According to SCAN, Mg2ZnO3 (space group Cmc21) (remark: doubtful: it includes the strain energy of another functional's geometry) has a ΔHf of -2.53 eV atom⁻¹.

According to SCAN, a 2D sheet of SnInS2Br (space group P2_1/m) (layer count 1) (remark: doubtful: it includes the strain energy of another functional's geometry) has a ΔHf of -0.67 eV atom⁻¹.

According to GGA-PBEsol, a neutral H interstitial defect (H_i) in eldfellite (NaFeS2O8) (supercell of 36 atoms) (remark: not the ground state) has a total spin moment per cell of 14 μ_B and a highest spin moment of any atom of 3.789 μ_B.

At the TM level, the (100) surface of TaVMo (space group P4/nmm) (7.8 Å film) shows a N(E) within ~0.2 eV of EF of 0.889 states/eV per atom.

According to GGA-PBEsol, the (11-20) surface of Cu2FeAlO4 (space group P-3m1) (4.2 Å film) (remark: doubtful: so small a gap may close between the k-points) has a calculated band gap Eg of 0.04 eV.

At the r2SCAN+D4 level, copper fluorosilicate (space group P-1) shows a calculated largest Eg near the Fermi energy of 4.309 eV and a calculated HOMO-LUMO energy gap ΔEHL of 1.223 eV.

At the SOGGA level, Ag substituting for Cd in CdBi2 (space group I4122) (1 in 8) (remark: doubtful: it includes the strain energy of another functional's geometry) shows an energy of substitution of 0.56 eV.

According to PET-MAD-S 1.6 (machine-learned potential), YPtPdIn (space group F-43m) has a ΔHf of -0.96 eV atom⁻¹.

According to HSE, Ca4Ag2BiSbS8 (space group C2/m) has an average bond length from Bi to its 6 closest atoms of 2.814 angstrom and an average bond length from Sb to its 6 closest atoms of 2.774 angstrom.

At the HISS level, the (010) surface of Pb3SeTe2 (space group C2/c) (6.7 Å film) (remark: doubtful: it includes the strain energy of another functional's geometry) shows a specific surface energy of 0.53 J m-2.

According to r²SCAN, a C substitutional on N (CN) (4-fold site) in Ta4N5 (space group I4/m) (1/20 substitution) has a N(E) within ~0.4 eV of EF of 0.171 states/eV per atom.

According to HSE, LuScNi2Ga4 (space group Amm2) has a ΔHf of -0.71 eV atom⁻¹.

According to rev-vdW-DF2, TiV2N (space group P4/nmm) has a N(E) within ~0.2 eV of EF of 0.796 states/eV per atom.

At the r²SCAN level, a neutral Au vacancy (VAu) (site 4 of 4) in Au9AgIn2 (space group P4/mmm) (supercell of 24 atoms) shows a N(E) within ~0.4 eV of EF of 0.305 states/eV per atom.

At the HSE level, a F substitutional on O (F_O) (site 2 of 3) in nickel orthovanadate (space group Cmce) (1/16 substitution) (remark: doubtful) shows a calculated largest Eg near the Fermi energy of 2.677 eV, a calculated HOMO-LUMO energy gap ΔEHL of 2.677 eV, a total spin moment per cell of 11 μ_B and a highest spin moment of any atom of 1.705 μ_B. Experiment gives undoped Ni3V2O8 (Kagome staircase, Cmce) a band gap of 2.29 eV (single crystal, 300 K, optical absorption).

According to HSE, ZrIrSb (space group P-42m) has a calculated band gap Eg of 0.00 eV. In experiments on ZrIrSb (F-43m), the optical gap is 1.9 eV (diffuse reflectance).

At the HISS level, the (010) surface of BaPtZn3 (space group Cmc21) (6.0 Å film) shows an electron work function of 2.70 eV.

At the r2SCAN+rVV10 level, the (100) surface of FePtNi2 (space group I-4m2) (5.4 Å film) shows an electron work function of 4.93 eV.

According to GGA-PBEsol, a Mn substitutional on Ta (MnTa) in TaMoN (space group P4/nmm) (1/8 substitution) has an energy of substitution of 2.30 eV.

According to HSE, the (11-20) surface of InAlSe2 (space group R3m) (3.7 Å film) has an EA of 4.61 eV.

According to TPSS, the (100) facet of KBiO2 (space group C2/c) (film thickness 12.8 Å) has a calculated lowest direct bandgap of 2.135 eV.

At the PET-OMat-S (machine-learned potential) level, Hf5RuZn4 (space group P4/mmm) shows a B0 of 124 GPa.

At the MN15-L level, a neutral Ir vacancy (VIr) in YTiIr2Al (space group I-4m2) (supercell of 25 atoms) shows a N(E) within ~0.4 eV of EF of 0.756 states/eV per atom.

At the HSE level, an Ir substitutional on Ga (IrGa) in wolframite-type gallium tantalate (Ir doping level: 25%) shows a calculated largest Eg near the Fermi energy of 3.120 eV and a calculated HOMO-LUMO energy gap ΔEHL of 3.120 eV. As measured, undoped GaTaO4 (P2/c) has a band gap of 4.61 eV (powder, diffuse reflectance).

According to HSE, a neutral Pt-on-Si antisite (PtSi) in TiPtSi (space group P6_3mc) (supercell of 36 atoms) has a N(E) within ~0.4 eV of EF of 0.281 states/eV per atom.

At the GGA-PBEsol level, LaScPtNiZn4 (space group Amm2) shows a N(E) within ~0.4 eV of EF of 0.521 states/eV per atom and a ΔE_mix vs. Amm2 La2PtNiZn4 and Amm2 Sc2PtNiZn4 of 43.27 meV atom⁻¹.

According to r²SCAN, Zr6AlGaP (space group P-6) has a vt (polycrystal) of 3.331 km/s and an elastic-constant Debye temperature TD of 404.7 K.

At the r2SCAN-L level, MgYAg6 (space group C2/m) (remark: doubtful: it includes the strain energy of another functional's geometry) shows a ΔHf of -0.15 eV atom⁻¹.

At the GGA-PBEsol level, the (100) facet of CeCu2Si2 (space group I4/mmm) (film thickness 8.1 Å) shows an electron work function of 3.96 eV.

According to GGA-PBEsol, GaSn2Sb (space group I-42d) has a ΔHf of 0.01 eV atom⁻¹.

According to HSE, an I substitutional on Te (ITe) in ScTeS (space group Cmcm) (1/12 substitution) has a N(E) within ~0.4 eV of EF of 0.227 states/eV per atom.

At the SevenNet-0 (machine-learned potential) level, La4CoBi2 (space group Cmmm) shows a ΔHf of -0.62 eV atom⁻¹.